{"formula": "tetragonal calcium titanate perovskite", "case": "-1.5% uniaxial strain parallel to [110]", "xc": "GW (G₀W₀@HSE06)", "theoretical direct band gap [eV]": 4.441, "expt.": "unstrained CaTiO3 (orthorhombic perovskite, Pnma): smallest direct gap 3.5 eV (Gamma-Gamma, approximate)"}
{"formula": "C9H3Cl2NO2S", "sg": "C2/c, no. 15", "case": "at a pressure of 3 GPa", "xc": "LDA", "theoretical direct band gap [eV]": 2.498}
{"formula": "tI16-B2CO", "xc": "mBEEF", "theoretical direct band gap [eV]": 4.212}
{"formula": "AlB2P3", "sg": "P6_3mc, no. 186", "xc": "LDA", "remark": "doubtful: the gap is so narrow that the bands may be crossed or inverted", "theoretical direct band gap [eV]": 1.173}
{"formula": "Al3As7Ga4", "sg": "R3, no. 146", "case": "at a pressure of 2 GPa", "xc": "SOGGA", "theoretical direct band gap [eV]": 1.343}
{"formula": "CH8N4O4S", "sg": "P-1, no. 2", "case": "at a pressure of 0.5 GPa", "xc": "vdW-DF3-opt1", "theoretical direct band gap [eV]": 5.325}
{"formula": "BaZrO3 (barium zirconate)", "sg": "I4/mcm, no. 140", "case": "sheared by +6.75% between the [100] and [001] axes", "xc": "evGW@r2SCAN", "theoretical direct band gap [eV]": 5.213, "optical transition energy (median) [eV]": 10.59, "expt.": "unstrained BaZrO3 (cubic perovskite, Pm-3m): smallest direct gap 5.3 eV (Gamma-Gamma)"}
{"formula": "RbSbSeTe", "sg": "R3m, no. 160", "case": "cell parameters taken from KSbSeTe", "xc": "r2SCAN", "theoretical direct band gap [eV]": 1.557}
{"formula": "La4O12Ti3", "sg": "R-3, no. 148", "case": "ε_biax = +0.8% in the (0001) plane", "xc": "evGW@r2SCAN", "theoretical direct band gap [eV]": 5.563, "expt.": "unstrained La4O12Ti3 (R-3): band gap 3.9 eV (powder, diffuse reflectance)"}
{"formula": "HgPbS2", "sg": "P-4m2, no. 115", "xc": "PBE0", "theoretical direct band gap [eV]": 2.329}
{"formula": "Sc2Se2Te", "sg": "Immm, no. 71", "case": "ε_biax = -0.5% in the (001) plane", "xc": "PBEsol", "theoretical direct band gap [eV]": 1.066}
{"formula": "PbZrO3", "sg": "Amm2", "case": "+3% shear strain between [100] and [010]", "xc": "HSE06", "theoretical direct band gap [eV]": 3.975, "hole effective mass (harmonic mean over directions) [m0]": 0.567, "E_strained − E_unstrained [meV/atom]": 3.063, "shear stress [GPa]": 2.242}